DFT results

DFT (PBEsol) predicts that trigonal SrZn2As2 (strontium zinc arsenide) (P-3m1) has a volume of 21.8 Å³ per atom.
DFT (PBEsol) gives SrAl (Pm-3m) a volume of 29.3 Å³ per atom.
PET-OMAD-S (machine-learned potential) predicts that orthorhombic B5N3PAs (Imm2) (biaxial ε_∥ = +4.5%, (100) plane) has a volume of 8.8 Å³ per atom.
MACE-MPA-0 (machine-learned potential) gives BaPtInSn2 (Imm2) a volume of 27.9 Å³ per atom.
DFT (PBEsol) predicts that CaPdO3 (C2/m) has a volume of 12.4 Å³ per atom.
PBEsol+D3(BJ) predicts that Cu3Te2 (P-3m1) has a volume of 17.9 Å³ per atom.
DFT (LDA) predicts that cubic Cs2KLuCl6 (cesium potassium lutetium chloride) (Fm-3m) has a volume of 30.7 Å³ per atom.
hybrid DFT (HSE06) predicts that B5N2P2As (Cm) has a volume of 9.4 Å³ per atom.
DFT (PBEsol) gives monoclinic ordered In1.5Ga0.5NAs (Cm) (biaxial ε_∥ = -1%, (010) plane) a volume of 19.4 Å³ per atom.
MACE-MPA-0 (machine-learned potential) predicts that tetragonal Mg-Ni-Al compound MgNi2Al (P4/mmm) has a volume of 13.0 Å³ per atom.
DFT (PBEsol) predicts that tetragonal iridium oxide (P4_2/mnm) (uniaxial strain ∥ [100]: +1%) has a volume of 10.5 Å³ per atom. As measured, unstrained IrO2 (P42/mnm) has a volume of 10.68 Å³/atom (diffraction).
SevenNet-l3i5 (machine-learned potential) predicts that HoCo3B2 (P6/mmm) (+1.5% uniaxial strain along [11-20]) has a volume of 10.9 Å³ per atom. In the lab, unstrained HoCo3B2 (P6/mmm) shows a volume of 10.99 Å³/atom (diffraction).